HSE06 predicts that trigonal KOsTeO₆ in P312, no. 149 has a calculated smallest direct band-gap energy Eg,dir of 2.16 eV.
HSE06 gives Cd2MnNbO6 in C2/m a calculated smallest direct band-gap energy Eg,dir of 2.92 eV.
HSE06 predicts that Rb2PtI4Cl2 in C2/m has a calculated smallest direct band-gap energy Eg,dir of 1.55 eV, a calculated E_gap with SO coupling of 1.25 eV and a calculated Eg^dir (with SOC) of 1.55 eV.
HSE06 predicts that hexagonal Bi₂Cu₂Al₂S₃Cl₈ in P6₃/m, no. 176 has a calculated smallest direct band-gap energy Eg,dir of 2.27 eV, a calculated E_gap with SO coupling of 1.55 eV and a calculated Eg^dir (with SOC) of 1.55 eV.
HSE06 predicts that LiTlCl4 in P-42c has a calculated smallest direct band-gap energy Eg,dir of 3.61 eV, a calculated E_gap with SO coupling of 3.59 eV and a calculated Eg^dir (with SOC) of 3.59 eV.
HSE06 predicts that rhombohedral K₂HgBrCl₃ in R3̄m, no. 166 has a calculated smallest direct band-gap energy Eg,dir of 3.87 eV, a calculated E_gap with SO coupling of 3.75 eV and a calculated Eg^dir (with SOC) of 3.75 eV.
r2SCAN+U predicts that monoclinic CuMnAu₂O₆ in C2/c, no. 15 has a calculated smallest direct band-gap energy Eg,dir of 0.26 eV and a calculated E_gap with SO coupling of 0.18 eV.
HSE06 gives monoclinic VCl₂F₂ in P2/c, no. 13 a calculated smallest direct band-gap energy Eg,dir of 2.09 eV.
HSE06 predicts that hexagonal Rb₅AgBi₂ in P6₃/mmc, no. 194 has a calculated smallest direct band-gap energy Eg,dir of 0.63 eV, a calculated E_gap with SO coupling of 0.14 eV and a calculated Eg^dir (with SOC) of 0.14 eV.
HSE06 gives monoclinic Ag₃NbBr₂Cl₆ in C2/m, no. 12 a calculated smallest direct band-gap energy Eg,dir of 1.57 eV and a calculated E_gap with SO coupling of 1.54 eV.
HSE06 gives rhombohedral CsRb(BF₄)₂ in R3̄m, no. 166 a calculated smallest direct band-gap energy Eg,dir of 10.10 eV and a calculated E_gap with SO coupling of 10.08 eV.
HSE06 gives Li2BeI4 in I-42m a calculated smallest direct band-gap energy Eg,dir of 5.31 eV, a calculated E_gap with SO coupling of 4.95 eV and a calculated Eg^dir (with SOC) of 4.95 eV.
HSE06 gives orthorhombic CuCdNp₂O₈ in Cmmm, no. 65 a calculated smallest direct band-gap energy Eg,dir of 3.12 eV.
HSE06 gives trigonal Cs₂SnF₆ in P3̄m1, no. 164 a calculated smallest direct band-gap energy Eg,dir of 8.05 eV, a calculated E_gap with SO coupling of 8.00 eV and a calculated Eg^dir (with SOC) of 8.00 eV.
HSE06 predicts that monoclinic PdGaTeO₆ in C2/c, no. 15 has a calculated smallest direct band-gap energy Eg,dir of 1.64 eV.
r2SCAN+rVV10 gives monoclinic C₁₂H₈Br₂N₂O₂Os in Pc, no. 7 a calculated smallest direct band-gap energy Eg,dir of 2.12 eV and a calculated E_gap with SO coupling of 1.95 eV.
HSE06 gives orthorhombic LaYTi₂O₆ in Pmc2₁, no. 26 a calculated smallest direct band-gap energy Eg,dir of 2.19 eV.
HSE06 predicts that orthorhombic ScInTe₃ in Cmc2₁, no. 36 has a calculated smallest direct band-gap energy Eg,dir of 1.27 eV, a calculated E_gap with SO coupling of 0.86 eV and a calculated Eg^dir (with SOC) of 0.98 eV.
HSE06 gives rhombohedral Sr₃Sc₄O₉ in R3, no. 146 a calculated smallest direct band-gap energy Eg,dir of 5.11 eV and a calculated E_gap with SO coupling of 5.07 eV.
HSE06 predicts that Nb4Rh5Bi5 in I-4 has a calculated smallest direct band-gap energy Eg,dir of 1.62 eV, a calculated E_gap with SO coupling of 1.16 eV and a calculated Eg^dir (with SOC) of 1.56 eV.
GW (G₀W₀@r2SCAN) predicts that monoclinic HgC₄N₃H₅Cl₂ in P2₁/m, no. 11 has a calculated smallest direct band-gap energy Eg,dir of 4.72 eV, a Z factor at the valence band edge of 0.78, a spectral weight of the quasiparticle peak at the CBM of 0.81, a calculated E_gap with SO coupling of 4.66 eV and a calculated Eg^dir (with SOC) of 4.69 eV.
HSE06 gives ScRuAl in I4mm a calculated smallest direct band-gap energy Eg,dir of 0.95 eV, a calculated E_gap with SO coupling of 0.35 eV and a calculated Eg^dir (with SOC) of 0.90 eV.
HSE06 gives cubic LiBa₂CuH₆ in Fm3̄m, no. 225 a calculated smallest direct band-gap energy Eg,dir of 1.97 eV and a calculated E_gap with SO coupling of 1.97 eV.
HSE06 predicts that orthorhombic RbLaMgTe₃ in Cmcm, no. 63 has a calculated smallest direct band-gap energy Eg,dir of 2.61 eV, a calculated E_gap with SO coupling of 2.24 eV and a calculated Eg^dir (with SOC) of 2.36 eV.
HSE06 gives orthorhombic K₄CaSi₃O₉ in Ama2, no. 40 a calculated smallest direct band-gap energy Eg,dir of 6.01 eV and a calculated E_gap with SO coupling of 5.98 eV.
HSE06 gives tetragonal Cs₃AuF₇ in P4/mbm, no. 127 a calculated smallest direct band-gap energy Eg,dir of 2.13 eV and a calculated E_gap with SO coupling of 2.09 eV.
HSE06 predicts that monoclinic C₁₂H₁₅NO in P2₁, no. 4 has a calculated smallest direct band-gap energy Eg,dir of 5.10 eV and a calculated E_gap with SO coupling of 5.07 eV.
r2SCAN+rVV10 gives orthorhombic BaCeCuTeS₂ in Cmcm, no. 63 a calculated smallest direct band-gap energy Eg,dir of 0.55 eV and a calculated E_gap with SO coupling of 0.50 eV.
HSE06 predicts that triclinic Na₂CdFeCl₆ in P1, no. 1 has a calculated smallest direct band-gap energy Eg,dir of 3.67 eV.
HSE06 gives orthorhombic CaLaCuSe₃ in Pnma, no. 62 a calculated smallest direct band-gap energy Eg,dir of 1.66 eV and a calculated E_gap with SO coupling of 1.63 eV.
r2SCAN gives monoclinic MgMoO₄ in P2/c, no. 13 a calculated smallest direct band-gap energy Eg,dir of 2.94 eV. When MgMoO4 (C2/m) is measured, the band gap is 4.97 eV (single crystal, optical absorption edge).
r2SCAN+U+rVV10 gives triclinic AgFeBrCl₃ in P1, no. 1 a calculated smallest direct band-gap energy Eg,dir of 2.06 eV.